Calculated properties

Calculations on AlGa2P2As (P3m1) (under an applied pressure of 6 GPa) with SCAN yield a V/N of 20.0 Å³ per atom. Calculations on RbVCl3 (rubidium vanadium chloride) (P6_3/mmc) with r2SCAN meta-GGA yield a V/N of 26.4 Å³ per atom. As measured, it has a volume of 25.77 Å³/atom (diffraction). With DFT-LDA, we obtain for 1T-TiLiSe2 (P-3m1) a V/N of 17.1 Å³ per atom. Calculations on WMoCaSrO8 (I-4) (biaxial ε_∥ = +2%, (001) plane) with PET-MAD-S 1.6 (machine-learned potential) yield a V/N of 14.1 Å³ per atom. With optB86b-vdW, we obtain for HfSiO4 (F-43m) a V/N of 23.2 Å³ per atom. In the lab, HfSiO4 (I41/amd) shows a volume of 10.73 Å³/atom (diffraction). Calculations on Hg2Cd5SeTe6 (Imm2) (biaxial ε_∥ = +1%, (001) plane) with GGA-PBE yield a V/N of 35.6 Å³ per atom. Calculations on BC2As (Pmm2) (biaxial ε_∥ = +1%, (100) plane) with GGA-PBEsol yield a V/N of 9.3 Å³ per atom. With PET-OMat-S (machine-learned potential), we obtain for Na2TaNbO6 (sodium tantalum niobium oxide) (P4/mmm) (biaxial ε_∥ = -4.5%, (001) plane) a V/N of 11.8 Å³ per atom. Calculations on AlGaAsSb (Pmm2) with GGA-PBE yield a V/N of 26.8 Å³ per atom. With EAM (force field), we obtain for intermetallic AgPtAu2 (P-6m2) a V/N of 16.5 Å³ per atom. With DFT-LDA, we obtain for PbZnI4 (R-3m) a V/N of 34.3 Å³ per atom. With DFT-LDA, we obtain for intermetallic MnMo (Pm-3m) a V/N of 12.6 Å³ per atom. Calculations on Ga2BAs3 (P3m1) (biaxial ε_∥ = +2%, (0001) plane) with MACE-MPA-0 (machine-learned potential) yield a V/N of 21.1 Å³ per atom. With r2SCAN meta-GGA, we obtain for ScGa3N4 (scandium gallium nitride) (Pm) a V/N of 12.2 Å³ per atom. Calculations on NbVO5 (niobium vanadium oxide) (Pnma) with GGA-PBEsol yield a V/N of 16.5 Å³ per atom. Calculations on HfSi4C3Ge2 (I-4m2) (uniaxial strain ε = -1% along [001]) with PET-OMat-S (machine-learned potential) yield a V/N of 15.4 Å³ per atom.